DFT results

Within PBEsol+DMFT, GaNi2Hf3 (P4/mmm) is found to have a largest lasting moment of a d shell in the paramagnet of 0.073 μB, a largest instantaneous moment of a d shell of 1.046 μB and a mass enhancement of the quasiparticles of 1.110.
In experiments on unstrained WP (Pnma), the volume is 14.39 Å³/atom (diffraction). MnP-type WP (Pnma) (+4.5% biaxial strain in the (001) plane) was studied in vdW-DF3-opt2, where its volume equals 15.3 Å³ per atom.
Co6TiHfSc4 (I4/mmm) was studied in r²SCAN (remark: doubtful), where its formation energy equals -0.38 eV per atom.
Within HSE03, PtZr3 (Pm-3n) is found to have a longitudinal speed of sound in a polycrystal of 4.235 km/s, a transverse speed of sound in a polycrystal of 1.654 km/s and an elastic Debye temperature of 205.5 K.
OsNaCsO4 (I-4) (-0.5% isotropic strain within the (100) plane) was studied in HSE, where its computed band gap equals 2.56 eV.
Within PET-OMat-S (machine-learned potential), Rh4Zr4Zn3Mg (I4mm) (under uniaxial strain of -1.6% in the [001] direction) (remark: without LO-TO splitting) is found to have a highest zone-center phonon of 297 cm⁻¹.
Ba2Zn2Al (C2/m) was studied in SOGGA, where its volume equals 28.2 Å³ per atom.
Ga2Ag2STe3 (C2) (1.5 GPa) was studied in PET-MAD-S 1.6 (machine-learned potential), where its lowest optical phonon at the zone centre (negative if imaginary) equals 24.99 cm⁻¹.
TiVC2 (P63/mmc) was studied in MGGAC, where its density of states within about 0.2 eV of the Fermi level equals 0.635 states/eV per atom.
Within r²SCAN, AlInPt6 (P4/mmm) is found to have a formation energy of -0.58 eV per atom.
Within HSE, Cd2AgSc (Fm-3m) (remark: without LO-TO splitting) is found to have a highest zone-center phonon of 208 cm⁻¹.
TlKRb2I4 (P2/m) was studied in GGA-PBEsol, where its formation energy equals -1.41 eV per atom.
Within GGA-PBEsol, PdPt3Y2Si2 (P3m1) (in the Y2Pt3PdGa2 lattice) is found to have a phonon-limited resistivity at 300 K of 20.8 μΩ cm.
Ga2AlN2As (P3m1) was studied in OFR2, where its formation energy equals -0.46 eV per atom.
Within CAM-B3LYP, InNaLi2Cl6 (R3) (-2.4% isotropic strain within the (10-10) plane) is found to have a computed smallest direct gap of 8.103 eV, an energy relative to the unstrained cell of 3.593 meV/atom and a mean in-plane stress, positive in tension of -1.120 GPa.
RhNaCl6 (R-3) was studied in r²SCAN, where its density equals 3.027 g/cm³, its mean distance to the nearest neighbour equals 2.369 Å, its lattice constant a equals 6.266 Å, its lattice constant c equals 16.39 Å and its mean distance from the Cl site to its first shell of neighbours equals 2.308 Å.